Calculated properties

At the N12-SX level, In₃GaP₃As (#6) shows a computed energy gap of 1.44 eV.
At the DFT-LDA level, GaBNSb (P3m1) (+3.6% biaxial strain in the (0001) plane) shows a computed energy gap of 0.00 eV.
At the PBEsol+U level, RbZn₂BO₃Br₂ (#155) shows a computed energy gap of 3.94 eV. In experiments on RbZn2BO3Br2 (R32), the optical gap is 5.79 eV (UV absorption edge).
According to r2SCAN meta-GGA, TiCdGa2 (P4/mmm) has a computed energy gap of 0.00 eV.
According to r2SCAN meta-GGA, CdSnF₆ (#225) (lattice parameters set to CaSnF₆ values) has a computed energy gap of 4.67 eV.
At the GGA-PBEsol level, Ti2Mn3Fe (R-3m) shows a computed energy gap of 0.00 eV.
At the r2SCAN meta-GGA level, Ag5Ge (Amm2) shows a computed energy gap of 0.00 eV.
At the HSE12s level, MgSn₂HgSe₄ (#10) shows a computed energy gap of 0.00 eV.
According to DFT-LDA, Cu₄SnGeS₆ (#8) (under biaxial strain of +2% in the (100) plane) has a computed energy gap of 0.00 eV.
According to DFT-LDA, ordered Zr₂.₅Ti₀.₅Sn (#139) (sheared by +1.5% between the [001] and [110] axes) has a computed energy gap of 0.00 eV.
According to PBEsol+D3, ordered Ba₀.₅Sr₀.₅O₂ (#65) (under biaxial strain of +1% in the (100) plane) has a computed energy gap of 2.46 eV.
According to B3LYP, chalcopyrite ZnSnP₂ (#122) has a computed energy gap of 1.65 eV. Measurements on ZnSnP2 (I-42d) find a band gap of 1.66 eV (298 K, direct).
At the GGA-PBEsol level, InGaAl₂Sb₂As₂ (#8) (under uniaxial strain of +3.6% in the [010] direction, other dimensions fixed) shows a computed energy gap of 0.21 eV.
According to PBEsol+DMFT, MnTe (#36) (under biaxial strain of -1.2% in the (100) plane) has a computed energy gap of 2.46 eV. Measurements on unstrained MnTe (NiAs type, P63/mmc) find a band gap of 1.27 eV.
According to GGA-PBEsol, Cu₃Al₅ (#187) (lattice parameters set to Ag₃Al₅ values) has a computed energy gap of 0.00 eV.
At the HSE06 hybrid DFT level, ordered Mg₀.₇₅Zn₀.₂₅O (#166) (ε_[0001] = -0.5%, uniaxial) shows a computed energy gap of 5.23 eV.
According to rVV10, GaSbSe₄ (#112) has a computed energy gap of 0.96 eV.
At the BEEF-vdW level, AgGeP (#160) shows a computed energy gap of 0.87 eV.
According to HSE06 hybrid DFT, SrSnSe2 (Cm) has a computed energy gap of 0.78 eV.
At the HSE06+D3(BJ) level, ordered GaSe₀.₅S₀.₅ (#160) (ε_[1-100] = +0.5%, uniaxial) shows a computed energy gap of 1.82 eV.
According to r2SCAN meta-GGA, ScHfMo₄ (#216) (pressure: 5 GPa) has a computed energy gap of 0.00 eV.
At the HSE06 hybrid DFT level, In₂GaAlAs₃P (#8) (+2% biaxial strain in (001), no Poisson relaxation) shows a computed energy gap of 1.05 eV.
At the HSE06 hybrid DFT level, ScInCdSe3 (Cmcm) (on the lattice of ScInZnSe3) shows a computed energy gap of 1.76 eV.
At the r²SCAN-L level, LaNi₂B₂C (#139) shows a computed energy gap of 0.00 eV.
According to GLLB-SC, Ca2SeF2 (I4/mmm) has a computed energy gap of 5.12 eV.
At the HSE06 hybrid DFT level, BaGaNbO₅ (#15) shows a computed energy gap of 4.43 eV.
According to HSE06 hybrid DFT, Ga3P2As (P63mc) has a computed energy gap of 1.81 eV.
At the HSE06 hybrid DFT level, Ba₂Zn₃S₅ (#65) (remark: doubtful) shows a computed energy gap of 0.48 eV.
According to vdW-DF-cx, V2Mo3 (R-3m) has a computed energy gap of 0.00 eV.
At the B1WC level, Rb₂AuCuS₂ (#12) shows a computed energy gap of 2.53 eV.
At the rVV10 level, NbSn2S6 (R-3) shows a computed energy gap of 0.00 eV.
At the HSE06 hybrid DFT level, CsCaAt₃ (#194) shows a computed energy gap of 3.58 eV.